Tl4Ta2S11 in No. 2 by r2SCAN+D4 => formation energy from the elements -0.7 eV per atom
C15 Laves phase TaV2 by LDA => formation energy from the elements -0.1 eV per atom
C14 ZrAl2 by GGA-PBEsol => formation energy from the elements -0.5 eV per atom [observed: formation enthalpy -147 kJ/mol (give or take 0.024, at 298 K, from a review of thermodynamic studies)]
C15 Laves phase CeIr2 by revPBE => formation energy from the elements -0.8 eV per atom